Calculations on Sn₂CuAuPt₄ [#38] with r²SCAN yield a cell volume per atom of 16.5 Å³ per atom. With GGA-PBEsol, we obtain for NiMn₃O [#123] a cell volume per atom of 10.7 Å³ per atom. With RPBE+D3, we obtain for Ga₄TeSe₂S [#156] ((0001) in-plane biaxial strain of -3.6%) a cell volume per atom of 24.8 Å³ per atom. With DFT-LDA, we obtain for Sc2GaAl [Cmmm] a cell volume per atom of 17.9 Å³ per atom. With PBE+D3(BJ), we obtain for Ti₂Se₂STe [#156] (at 8 GPa) a cell volume per atom of 18.8 Å³ per atom. Calculations on MoWS₃Se [#8] ((100) in-plane biaxial strain of -1%) with PBE+D3(BJ) yield a cell volume per atom of 17.6 Å³ per atom. Calculations on CuPt-ordered Ga₂PAs ((0001) in-plane biaxial strain of +2%) with GGA-PBEsol yield a cell volume per atom of 22.0 Å³ per atom. Calculations on BST50 (BaSrTi₂O₆) [#38] ((001) in-plane biaxial strain of +1%) with rigid-ion Morse (force field) (remark: doubtful) yield a cell volume per atom of 12.6 Å³ per atom. Calculations on Mg3Cd5O8 [Pm] with SevenNet-0 (machine-learned potential) yield a cell volume per atom of 15.2 Å³ per atom. Experiment gives unstrained SrSi2 (P4132) a volume of 23.26 Å³/atom (diffraction). Calculations on cubic strontium disilicide ((001) in-plane biaxial strain of +0.75%) with SevenNet-0 (machine-learned potential) yield a cell volume per atom of 23.6 Å³ per atom. With r²SCAN, we obtain for CdAu₂SiS₄ [#121] (at 4 GPa) a cell volume per atom of 20.8 Å³ per atom. Calculations on TiZrSrBaO₆ [#25] ((001) in-plane biaxial strain of +4.5%) with GGA-PBEsol yield a cell volume per atom of 14.2 Å³ per atom.